Computed values

| formula | symmetry | system | theory | remark | calculated band gap [eV] | lab value |
|---|---|---|---|---|---|---|
| SnTe5 | P2/m | - | r²SCAN+rVV10 | - | 0.00 | - |
| Hf3SnO8 | P2 | - | evGW0 | - | 6.30 | - |
| alpha-RbN3 | - | - | hybrid DFT (HSE06) | - | 5.60 | - |
| CuIn3P2Te2 | P-4m2 | - | hybrid DFT (HSE06) | - | 0.81 | - |
| MgZn3Te4 | I-42m | - | hybrid DFT (HSE06) | - | 2.45 | MgZn3Te4 (alloy, F-43m): band gap = 2.4 eV (UV-vis-NIR transmittance) |
| chalcopyrite CdGeAs2 | - | start: HSE06 | G₀W₀@HSE06 with spin-orbit coupling | - | 0.57 | band gap = 0.54 eV (chalcopyrite) |
| Pt2S3 | R-3m | - | hybrid DFT (HSE06) | - | 0.00 | - |
| Li2MnSi2O6 | Fdd2 | - | r²SCAN+U | - | 4.07 | - |
| Ti5In2Sb | I4/mmm | - | r²SCAN+rVV10 | - | 0.00 | - |
| Sr5Cr3F19 | P1 | - | hybrid DFT (HSE06) | - | 4.65 | - |
| tetragonal PdO | P42/mmc | - | r²SCAN+rVV10 | - | 0.00 | band gap = 1.0 eV |
| RbGeH | P21/m | - | hybrid DFT (HSE06) | - | 0.97 | - |
| NdAlGe | I41md | - | hybrid DFT (HSE06) | 4f levels left out | 0.00 | - |
| Sb2OSe2 | C2/m | - | G0W0 with spin-orbit coupling | - | 1.39 | - |
| ordered CuBSe0.5S1.5 | C2 | - | hybrid DFT (HSE06) | - | 2.57 | - |
| Ti2Cu2Be15 | R-3m | - | DFT (r2SCAN) | - | 0.00 | - |
| Ca2NbO4 | Pbca | - | r²SCANh | - | 1.28 | - |
| SbSiTe3 | R-3 | - | DFT (r2SCAN) | - | 0.85 | band gap = 0.6 eV (powder, optical absorption edge) |
| glaserite-type Tl2MoO4 | P-3m1 | - | hybrid DFT (HSE06) | - | 4.07 | - |
| Ni5O6 | C2/m | - | r²SCANh | - | 1.16 | - |
| TmNiSn | Pnma | - | r²SCAN+rVV10 | 4f levels left out | 0.00 | - |
| RbHCl2 | I4/mcm | - | hybrid DFT (HSE06) | - | 6.74 | - |
| CaPd3Si2 | C2/m | - | DFT (r2SCAN) | - | 0.00 | - |
| NbFeGe | Ima2 | no spin | DFT (r2SCAN) | - | 0.00 | - |